- LiAlSe2 (space group I4/mcm): PET-OMAD-S (machine-learned potential) volume 20.4 Å³ per atom
- TiNiGa (space group P-62m, No. 189), ε_biax = -0.5% in the (10-10) plane: MACE-MPA-0 (machine-learned potential) lowest optical phonon at the zone centre (negative if imaginary) 116.2 cm⁻¹
- ordered Ga0.5Al0.5Sb (space group Pmm2, No. 25): r2SCAN+D3(BJ)-ATM formation energy -0.22 eV per atom
- MgScZnPt (space group P4mm, No. 99): PET-MAD-S 1.6 (machine-learned potential) bulk modulus 78 GPa
- Y2HfN (space group Immm, No. 71): v2-sregTM density of states within about 0.2 eV of the Fermi level 0.749 states/eV per atom, mean Fermi velocity 2.762 10⁵ m/s
- WCo3In2 (space group P4/mmm, No. 123): AM05 computed band gap 0.00 eV
- ordered Hg0.5Zn0.5Se0.5S0.5 (space group Cc, No. 9), -2.4% [010] uniaxial strain: hybrid DFT (HSE06) (remark: without LO-TO splitting) highest zone-center phonon 302 cm⁻¹
- TaMo6 (space group R-3m), +1% biaxial strain in the (0001) plane: DFT (r2SCAN) lowest optical phonon at the zone centre (negative if imaginary) 157.5 cm⁻¹
- fluorite cerium(IV) oxide, +0.75% [001] uniaxial strain: WC computed smallest direct gap 2.017 eV; vs experimental value: unstrained CeO2 (cubic fluorite, Fm-3m): smallest direct gap 3.27 eV (powder, UV-vis absorption)
- gamma-silicon nitride, +0.8% [001] uniaxial strain: M06 computed smallest direct gap 5.694 eV; vs experimental value: unstrained Si3N4 (c (cubic), Fd-3m): band gap 4.8 eV
- ZrTiSi (space group I4/mmm), +1.2% biaxial strain in the (001) plane: DFT (r2SCAN) (remark: without LO-TO splitting) highest zone-center phonon 338 cm⁻¹
- CdPbBi2 (space group I-42d, No. 122): DFT (LDA) volume 37.0 Å³ per atom
- Sc4InYN6 (space group C2/m, No. 12): DFT (r2SCAN) (remark: doubtful) electron effective mass 0.41 electron masses
- Na2PtI6 (space group R-3), +1.5% uniaxial strain along [11-20]: PET-OMat-S+D3(BJ) (machine-learned potential) energy relative to the unstrained cell 0.425 meV/atom, uniaxial stress, positive in tension 0.282 GPa
- NbZn2Al3 (space group P4/mmm): hybrid DFT (HSE06) density of states within about 0.2 eV of the Fermi level 0.285 states/eV per atom
- Pb2Sn2TeSSe2 (space group Pm): DFT (r2SCAN) mean distance from S to its 6 nearest neighbours 3.090 Å, mean distance from Te to its 6 nearest neighbours 3.183 Å